Simulation summary

Compound	Space group	System	Theory	Remark	Result	expt.
V4InSiC2	P-6m2	using the V4InGaC2 cell parameters	PBEsol	-	computed bandgap energy 0.00 eV	-
1T-HfS$_{2}$	P$\bar{3}$m1	at 2 GPa	PET-OMAD-S+D3(BJ) (machine-learned potential)	-	mean atomic volume 19.5 Å³/atom	-
MgCaGe$_{2}$P$_{4}$	I$\bar{4}$	-	r2SCAN	-	conduction-band effective mass 0.27 m0	-
ordered Mg$_{0.5}$Cd$_{0.5}$S	P3m1	-	PBEsol	without LO-TO splitting	maximum zone-center phonon frequency (no LO-TO splitting) 327 cm^-1	-
Mo2CoB2	Immm	-0.5% biaxial strain in the (001) plane	PBEsol	-	density of states within about 0.2 eV of the Fermi energy 0.529 states/eV per atom; E(ε) − E(0) 1.071 meV per atom; ⟨σ$_{∥}$⟩ (tension positive) -3.414 GPa	-
ordered Cd$_{0.2}$Zn$_{0.8}$S$_{0.4}$Te$_{0.6}$	Cm	-	r²SCAN+rVV10	-	mean atomic volume 25.4 Å³/atom	-
ordered Mg$_{0.5}$Cd$_{0.5}$Se	P$\bar{4}$m2	+1.5% biaxial strain in the (100) plane, other dimensions held	TASK	-	computed bandgap energy 2.87 eV	-
SbF$_{3}$	Cmcm	-	MS2	-	mean atomic volume 14.8 Å³/atom	SbF3 (Ama2): volume = 16.76 Å³/atom (diffraction)